Calculated properties

## FeSb2O6 (P-31m, #162)
r²SCAN+U results
largest atomic magnetic moment: 3.57 μB
magnetisation μ0M: 0.00 T
energy by which FM order is favored over the best competing order: -4 meV per magnetic atom

## Ba2EuSbO6 (I4/m)
the Hubbard-I limit (on PBEsol, with multiplets scaled to measurement) results
CT energy (filled bands → 4f): 3.3 eV
mean lanthanide oxidation state in the Hubbard-I limit: 3

## Nb5PbSe8 (C2/m, #12)
DFT-r2SCAN results
formation enthalpy: -0.90 eV atom⁻¹

## sodium bismuthate (NaBiO3) (Pnnm, #58)
the learned potential PET-MAD, at its own relaxed structure and not DFT's results
average atomic volume calculated with a machine-learning force field (MLFF): 13.02 Å³ per atom
MLIP-predicted energy above the convex hull of competing phases: 133 meV per atom
experimental value: NaBiO3 (R-3): volume 14.30 Å³/atom (diffraction)

## Zn2EuP2 (P-3m1, #164)
DFT-r2SCAN results
modulus of rigidity (G): 47.1 GPa
Young's modulus E: 116 GPa

## RhLaTe (R3m, #160)
DFT-r2SCAN results
density-of-states ratio g(EF)/⟨g(E)⟩ (average taken on the emptier side): 0.25
average electronic DOS on the emptier side of EF: 0.53 per eV per atom

## SnK2GeF6 (Pm, #6)
DFT-HSE06 results
calculated bandgap: 4.88 eV

## FeAgO3 (P4/mbm, #127)
DFT-r2SCAN results
mass per unit volume: 6.84 g/cm^3
decomposition energy (negative if stable): 146 meV per atom
E_coh per atom: 4.00 eV atom⁻¹
electronic DOS g(EF): 0.26 per eV per atom

## Ni4FeY (P-6m2, #187)
DFT-r2SCAN results
mean atomic volume: 13.7 Å³ per atom

## WNiCsCl6 (P3m1, #156)
r²SCAN+U+rVV10 results
mean atomic volume: 29.7 Å³ per atom

## TaLiRb2O4 (I-4, #82)
DFT-HSE06 results
calculated bandgap: 5.76 eV

## MgSr2Br6 (R-3, #148)
HSE06+D3 results
formation enthalpy: -2.10 eV atom⁻¹